Simulation summary

crystal & space group & case & functional & remark & result & experimental value \\
\hline
AgSbTe2 & P4_2/mmc & - & MACE-MPA-0 (machine-learned potential) & - & mean atomic volume 28.6 Å^3/atom & AgSbTe2 (P4/mmm): volume 27.91 Å³/atom (293 K, diffraction) \\
Os4GeSi3 & R3 & - & DFT (LDA) & - & calculated minimum direct energy gap 0.512 eV & - \\
CaS3 & Pmm2 & - & PBE+D3(BJ) & - & mean atomic volume 20.8 Å^3/atom & - \\
ordered Mg0.5Hg0.5S & R3m & -3.6% biaxial strain parallel to (0001) & GW (G0W0@PBEsol) & - & calculated minimum direct energy gap 1.543 eV & - \\
SiGe2N4 & I-42d & -1% biaxial strain parallel to (001) & WC & - & calculated band gap Eg 2.57 eV & - \\
Hf2Ni2Sn & P4/mbm & +1% uniaxial strain parallel to [001] & DFT-PBE & - & average lateral strain -0.340 % & - \\
LaRhSi3 & I4mm & - & optB88-vdW & - & calculated band gap Eg 0.00 eV & band gap 0 eV (a metal, no gap) \\
AgPd6AuSn4 & C2/m & +1% biaxial strain parallel to (001) & DFT-PBEsol & - & mean atomic volume 17.0 Å^3/atom & - \\
MoIr2B4 & Immm & - & LAK & doubtful: it includes the strain energy of another functional's geometry & E_f -0.20 eV per atom & - \\
ordered SnS0.75Se0.25 & Imm2 & -2% uniaxial strain parallel to [100] & rev-vdW-DF2 & - & strain energy per atom 2.151 meV per atom; axial stress under uniaxial loading (tensile positive) -1.334 GPa & - \\
MgGeO2 & Cmc21 & +1.5% uniaxial strain along [010] & rev-vdW-DF2 & - & a 4.278 Å; length of lattice vector b 4.578 Å; lattice parameter c 9.907 Å; calculated density 4.414 g cm⁻³; average distance from each atom to its closest neighbor 1.942 Å; minimum first-shell distance around Ge 1.907 Å & - \\
Sr2HfZrO6 & Fm-3m & at 5 GPa & HSE03 & - & calculated minimum direct energy gap 4.878 eV & - \\